DFT results

MACE-MPA-0 (machine-learned potential) run on Ba3CaSb2O (P4/mmm) (remark: without LO-TO splitting) finished: highest-frequency Γ mode without LO–TO splitting = 364 1/cm
r2SCAN run on AlCu (P-6m2) finished: atomic volume = 13 Å³ per atom [measured: AlCu (C2/m): volume = 14.03 Å³/atom (diffraction)]
PBEsol run on Sn₂ZrTiO₆ (P4/mmm) finished: atomic volume = 13 Å³ per atom
r2SCAN run on HfSnS₂Se₂, sheet, ε = +1.5% along the shortest lattice translation, zero transverse strain (remark: doubtful) finished: CBM depth below vacuum = 6.1 eV
PET-OMat-S+D3(BJ) (machine-learned potential) run on HfZrSnS6 (P3m1), +0.75% biaxial strain in the (0001) plane finished: E_strain = 1.294 meV atom⁻¹, mean in-plane stress (negative in compression) = 1.235 GPa
PBEsol run on AlGa2SbAs2 (P3m1), +3% biaxial strain in the (10-10) plane, other dimensions held finished: E_strain = 19.05 meV atom⁻¹, mean in-plane stress (negative in compression) = 3.975 GPa
LDA run on CaZrO₂I₂ (P4mm), at p = 2 GPa finished: atomic volume = 20 Å³ per atom
PBEsol+U run on Sr₂ZrTiO₆ (P4mm) (remark: doubtful: it includes the strain energy of another functional's geometry) finished: relative energy E_rel (reference: P4/mmm structure) = -3.78 meV atom⁻¹